| Crystal | Space group | System | Method | Remark | Result | expt. |
|---|---|---|---|---|---|---|
| Mo1 S1 Se1 | P-6m2 | 30% unlike-species pairs, P-6m2 ordering | PBE+D3(BJ) | - | relative energy taking the P-6m2 atomic ordering with 35% unlike-species pairs as zero 1.532 meV per atom | - |
| Ca1 Mn2 O5 Sr1 | Pmmm | - | PET-OMat-S (machine-learned potential) | without LO-TO splitting | highest Γ-point phonon frequency 724 cm^-1 | - |
| Cd1 Cu2 O4 W1 | I4mm | - | DFT-PBEsol | - | lattice constant a 5.541 Å; cell length c 8.281 Å; density 6.365 g/cm3; ⟨dNN⟩ 1.995 Å; shortest center-to-vertex distance in the W coordination polyhedron 1.891 Å; first-shell W bond distance (max.) 1.891 Å | - |
| Se1 Te3 W1 Zr1 | P3m1 | - | rev-vdW-DF2 | - | lattice constant a 3.657 Å; cell length c 13.73 Å; density 7.693 g/cm3; ⟨dNN⟩ 2.754 Å; shortest center-to-vertex distance in the Te coordination polyhedron 2.758 Å; first-shell Te bond distance (max.) 2.911 Å | - |
| half-Heusler yttrium platinum antimonide | - | -2% (001) biaxial strain | DFT (LDA) | - | direction-averaged hole mass mh (harmonic mean) 0.093 m₀ | - |
| AgCu5Sb2 | Amm2 | -2% biaxial strain in the (001) plane | PET-OMat-S (machine-learned potential) | - | volume 15.9 Å3/atom | - |
| Mo1 S2 Se2 W1 | P-6m2 | -3.6% (0001) biaxial strain | rev-vdW-DF2 | - | calculated minimum vertical band gap 1.423 eV | Mo1 S2 Se2 W1 (alloy, P63/mmc): optical gap = 1.74 eV (nanostructure, UV-Vis absorbance) |
| Sb1 Ti3 | Pm-3n | uniaxially strained by -3% along [110], zero transverse strain | PET-OMAD-S (machine-learned potential) | - | energy relative to the unstrained structure 7.994 meV per atom; σ (uniaxial, tension positive) -5.199 GPa | - |
| sodium gallate | P3m1 | at the lattice parameters of CuGaO2 | hybrid DFT (HSE06) | - | calculated minimum vertical band gap 1.894 eV | - |
| SiSn | P3m1 | +3% biaxial strain in the (0001) plane, other dimensions held | WC | - | density of states within about 0.2 eV of the Fermi energy 0.148 states/eV per atom | - |
| Al2 As1 In1 P2 | Imm2 | - | DFT-PBEsol | - | polycrystalline shear wave velocity 3.222 km/s; ΘD (elastic) 377.4 K | - |
| La2CoMnO6 | Fm-3m | - | DFT (LDA) | without LO-TO splitting | highest Γ-point phonon frequency 699 cm^-1 | La2CoMnO6 (P21/c): highest zone-centre phonon = 646 cm⁻¹ (polycrystal, 300 K, Raman) |
| As2 Ga2 In1 Sb1 | Imm2 | - | PET-OMat-S (machine-learned potential) | - | ΘD (elastic) 253.6 K | - |
| Au1 Ta1 | P4/mmm | - | WC | - | density of states within about 0.2 eV of the Fermi energy 0.661 states/eV per atom; average electron speed at the Fermi level 6.288 10⁵ m/s | - |
| Ba2BiNbO6 | Amm2 | at 2.5 GPa | DFT (r2SCAN) | doubtful: the k-mesh, or the interpolation on it, may be too coarse | lattice constant a 8.254 Å; b lattice parameter 6.248 Å; cell length c 6.327 Å; density 6.845 g/cm3; ⟨dNN⟩ 2.141 Å; shortest center-to-vertex distance in the O coordination polyhedron 1.871 Å | - |
| Cd1 Ge2 O7 Sn1 | C2 | - | r²SCAN+rVV10 | - | direction-averaged hole mass mh (harmonic mean) 2.325 m₀ | - |
| Al1 Ga2 La1 O6 | R3 | at the lattice parameters of InAlGa2O6 | hybrid DFT (HSE06) | - | calculated minimum vertical band gap 5.456 eV | - |
| Cd1 Pb1 S1 Se1 | R3m | - | vdW-DF-C09 | - | direction-averaged hole mass mh (harmonic mean) 0.430 m₀ | - |
| Bi1 Cd1 Li1 | P4/nmm | - | PET-OMat-S (machine-learned potential) | - | volume 24.1 Å3/atom | - |
| I1 S1 | Aea2 | - | r²SCAN+rVV10 | - | effective mass of electrons 0.82 m₀ | - |
| InGaAl2P4 | Cm | - | PET-MAD-S 1.6 (machine-learned potential) | - | formation energy per atom -0.58 eV atom⁻¹ | - |
| Ir2PtNiSi4 | Pm | -2.4% biaxial strain in the (100) plane, other dimensions held | DFT-PBE | doubtful | energy relative to the unstrained structure 23.56 meV per atom | - |
| Fe6PdPt | P4/mmm | - | DFT-PBEsol | - | formation energy per atom 0.03 eV atom⁻¹ | - |
| nickel chloride | P-3m1 | - | rev-vdW-DF2 | - | lattice constant a 3.453 Å; cell length c 5.633 Å; density 3.701 g/cm3; ⟨dNN⟩ 2.385 Å | NiCl2 (R-3m): density = 3.55 g/cm³ |
| C1 N3 Zr4 | Cmmm | +2% [001] uniaxial strain | DFT-PBE | - | first-shell Zr bond distance (max.) 2.342 Å; average Poisson strain -0.479 % | - |
| Co9 Nb1 Ta1 Ti1 | Amm2 | +1% [100] uniaxial strain | DFT-PBE | - | lattice constant a 3.656 Å; b lattice parameter 5.103 Å; cell length c 15.31 Å; density 9.911 g/cm3; ⟨dNN⟩ 2.531 Å; shortest center-to-vertex distance in the Co coordination polyhedron 2.510 Å | - |
| W2Si3Ge | Amm2 | - | DFT (LDA) | doubtful | density of states within about 0.2 eV of the Fermi energy 0.144 states/eV per atom | - |
| In8 S1 Se6 Te1 | R3m | - | PET-OMat-S+D3(BJ) (machine-learned potential) | - | volume 29.7 Å3/atom | - |
| cubic LaAlO3 | Pm-3m | - | SevenNet-l3i5+D3(BJ) (machine-learned potential) | - | formation energy per atom -3.43 eV atom⁻¹ | La2Al2O6 (R-3c): formation enthalpy = -3588 kJ/mol (298 K) |
| BaFe2ZrO6 | R3 | - | LDA (VWN)+U | - | net spin moment 0.00 μB per atom | - |
| CuPt-ordered InGaP2 | R3m | at 3 GPa | HSE06@PBE | - | calculated band gap 1.69 eV | InGaP2 (CuPt-ordered, R3m) at ambient pressure: band gap = 1.8 eV (298 K, spontaneously ordered sample, approximate value) |
| rock salt lanthanum nitride | - | - | PBEsol+SOC | doubtful: it includes the strain energy of another functional's geometry | formation energy per atom -1.40 eV atom⁻¹ | formation enthalpy = -71.5 kcal/mol (298 K) |